| compound | symmetry | system | expt. | functional | remark | result |
|---|---|---|---|---|---|---|
| O₈Si₃Sn | No. 71 | - | - | DFT (r2SCAN) | without LO-TO splitting | highest optical phonon frequency at Γ 944 1/cm |
| AsGa₂N | No. 160 | - | - | DFT-PBE | - | near-Fermi-level density of states (DOS, window half-width ≈ 0.2 eV) 0.135 states/eV per atom |
| AlBPSb | No. 25 | - | - | DFT-PBE | - | near-Fermi-level density of states (DOS, window half-width ≈ 0.2 eV) 0.290 states/eV per atom; avg. Fermi velocity v_F 5.128 10⁵ m/s |
| tetragonal RhTi | - | -2% isotropic strain within the (110) plane | unstrained RhTi (P4/mmm): a = 2.951, c = 3.354 Å (diffraction); unstrained RhTi (phase not stated): density = 8.31 g/cm³ | DFT-PBE | - | a 2.969 Å; c 3.347 Å; ρ_calc 8.497 g/cm^3; mean nearest-neighbor separation 2.647 Å; distance from titanium to the closest atom in its first coordination shell 2.647 Å; maximum first-shell Ti–neighbour separation r_max 2.969 Å |
| AgAuCd₂ | No. 225 | - | - | DFT-PBEsol | - | near-Fermi-level density of states (DOS, window half-width ≈ 0.2 eV) 0.246 states/eV per atom; avg. Fermi velocity v_F 14.59 10⁵ m/s |
| AlAs₄In₃ | No. 160 | +1.5% biaxial strain in (0001), no Poisson relaxation | - | r²SCAN+D4 | - | theoretical minimum direct band gap 0.170 eV |
| Sn3Si3N8 | R3 | - | - | rev-vdW-DF2 | - | theoretical minimum direct band gap 1.586 eV |
| franklinite (Fe₂O₄Zn) | - | magnetic ordering: ferromagnetic | Fe2O4Zn (Fd-3m): volume = 10.74 Å³/atom (diffraction) | DFT-PBEsol | - | V/N 10.3 Å^3/atom |
| N₄Nb₃Ta | No. 25 | uniaxially strained by +1.5% along [010] | - | SCAN | doubtful | m_e* 0.51 m_e |
| Mo₄SSe₇ | No. 156 | - | - | PBE+D3(BJ) | - | theoretical bandgap energy 0.57 eV |
| WMoN2 | Pmm2 | +1.5% biaxial strain in the (010) plane | - | DFT-PBE | - | a 2.914 Å; length of lattice vector b 2.854 Å; c 5.055 Å; ρ_calc 12.16 g/cm^3; mean nearest-neighbor separation 2.187 Å; distance from nitrogen to the closest atom in its first coordination shell 2.169 Å |
| Rh₂Th | No. 194 | - | - | PET-OMat-S (machine-learned potential) | without LO-TO splitting | highest optical phonon frequency at Γ 144 1/cm |
| S₂Te₂TiW | No. 187 | external pressure of 6 GPa | - | PBE+D3(BJ) | - | a 3.186 Å; c 12.85 Å; ρ_calc 8.102 g/cm^3; mean nearest-neighbor separation 2.577 Å; ⟨d_NN⟩ (Ti site, 6-fold coordination) 2.747 Å |
| Co7AuIn4 | P2/m | - | - | r²SCAN+rVV10 | - | theoretical bandgap energy 0.00 eV |
| MnCoNi6 | P4/mmm | +1.5% uniaxial strain along [001] | - | MEAM (force field) | - | V/N 11.2 Å^3/atom |
| CuNd₂O₄ | No. 139 | uniaxially strained by +1.5% along [100] | unstrained CuNd2O4 (I4/mmm): volume = 13.53 Å³/atom (diffraction) | PET-OMat-S (machine-learned potential) | - | V/N 14.0 Å^3/atom |
| AgCuAl | C2/m | - | - | PET-OMAD-S (machine-learned potential) | - | V/N 14.3 Å^3/atom |
| CdMn2GeO6 | P-3m1 | - | - | PET-OMat-S (machine-learned potential) | doubtful: it relaxed to a cell whose proportions differ from the given one's by over 8% | V/N 11.9 Å^3/atom |
| AlAu₂InSb₄ | No. 16 | in the unit cell of AlInGa₂Sb₄ | - | WC | - | near-Fermi-level density of states (DOS, window half-width ≈ 0.2 eV) 0.517 states/eV per atom |
| O₁₀SbTaV₂ | No. 75 | +1.6% biaxial strain in (001), no Poisson relaxation | - | RPBE | doubtful | direction-averaged hole mass m_h (harmonic mean) 1.990 m_e |
| InSbTe₃ | No. 12 | - | - | PBE+D3(BJ) | - | near-Fermi-level density of states (DOS, window half-width ≈ 0.2 eV) 0.330 states/eV per atom |
| CsI | Fm-3m | -1.5% biaxial strain in the (001) plane | unstrained CsI (Pm-3m): band gap = 6.2 eV | GW (G0W0@PBE) | - | theoretical minimum direct band gap 5.971 eV |
| HfO₈Si₂Sn | No. 119 | in the unit cell of HfGeSi₂O₈ | - | DFT-PBE | - | theoretical bandgap energy 3.26 eV |
| B₂CLuNi₂ | No. 139 | -0.5% isotropic strain within the (110) plane | - | DFT (r2SCAN) | - | V/N 10.4 Å^3/atom |
| Si₃Sn | No. 42 | -1.5% isotropic strain within the (010) plane | - | DFT-PBEsol | - | lowest optical phonon frequency at Γ (imaginary shown as negative) 83.41 1/cm |
| MoS₈W₃ | No. 187 | sheared by +0.75% between the [11̄00] and [0001] axes | - | DFT-PBEsol | - | direction-averaged hole mass m_h (harmonic mean) 0.639 m_e |
| Al₃BN₆Y₂ | No. 156 | in the unit cell of Sc₂Al₃BN₆ | - | hybrid DFT (HSE06) | - | theoretical bandgap energy 2.24 eV |
| Cs3RbPt2Cl12 | P-4m2 | +2.25% shear strain between [001] and [100] | - | hybrid DFT (HSE06) | - | theoretical minimum direct band gap 3.424 eV |
| F₄MnPd | No. 65 | spins antiparallel between neighbouring (010) planes | - | DFT-PBEsol | - | V/N 13.2 Å^3/atom |
| MnFeSSe | - | sheet, -1.2% uniaxial strain in its plane, at right angles to a shortest lattice vector | - | DFT-PBEsol | doubtful | near-Fermi-level density of states (DOS, window half-width ≈ 0.2 eV) 0.534 states/eV per atom; spin polarization near the Fermi level -23.17 %; highest spin moment of any atom 2.223 μB; E(ε) − E(0) 0.335 meV/atom; uniaxial stress (tension positive) -0.320 N/m |
| Mo₂S₇SeW₂ | No. 156 | -1.5% biaxial strain in (0001), no Poisson relaxation | - | GFN1-xTB (tight binding) | - | m_e* 1.18 m_e |
| AgIn₂LiTe₄ | No. 82 | - | - | PBE+D3 | - | c13 30.52 GPa; c33 47.22 GPa; c44 18.08 GPa |